Computed values

At the SevenNet-l3i5 (machine-learned potential) level, orthorhombic FeHO₂ (space group Cmcm) (started as C2/m) shows a mean atomic volume of 9 Å3/atom. In the lab, FeHO2 (Cmcm) shows a volume of 9.26 Å³/atom (diffraction).